C44H26 (P-1): theory against experiment

Volume
- measured: 9.60 Å³/atom (296 K, diffraction)
- calculated, r2SCAN+rVV10: 9.23 Å³/atom